DFT results

Task: estimate the r²SCAN result for rhombohedral Sc-Hf-Nb-Co compound ScHf2NbCo8 [R3m].
Answer: volume 13.4 Å³ per atom

Task: estimate the r²SCAN result for Pr3Al4Si6 [P-3m1].
Answer: volume 21.2 Å³ per atom

Q: What does r²SCAN+rVV10 give for orthorhombic cesium magnesium titanium sulfide Cs2MgTiS4 [Fddd]?
A: The volume is 31.6 Å³ per atom.

Q: What does r²SCAN+rVV10 give for C3H8Cl4N2O2W [P21/c]?
A: The volume is 12.8 Å³ per atom.
Measurements on it find a volume of 13.45 Å³/atom (100 K, diffraction).

Q: What does r²SCAN+rVV10 give for rhombohedral sodium thallium calcium bromide Na3Tl3CaBr8 [R-3m]?
A: The volume is 32.1 Å³ per atom.

Task: estimate the r²SCAN+U result for tetragonal lithium copper cobalt fluoride LiCuCoF6 [P4_2nm].
Answer: volume 10.7 Å³ per atom

Q: What does r²SCAN give for Pd3S4 [Fd-3m]?
A: The volume is 18.1 Å³ per atom.

Task: estimate the r²SCAN+U result for CsNpBr4 [Cmcm].
Answer: volume 44.2 Å³ per atom

Q: What does r²SCAN give for NbVAl2 [I4/mmm]?
A: The volume is 15.5 Å³ per atom.

Q: What does r²SCAN+rVV10 give for rhombohedral potassium palladium telluride KPd2Te3 [R-3m]?
A: The volume is 29.2 Å³ per atom.

Q: What does r²SCAN give for LiYbNb2O6F [I-4m2]?
A: The volume is 13.2 Å³ per atom.

Task: estimate the r²SCAN+rVV10 result for orthorhombic lanthanum nickel antimonide La2NiSb [Pnma].
Answer: volume 27.6 Å³ per atom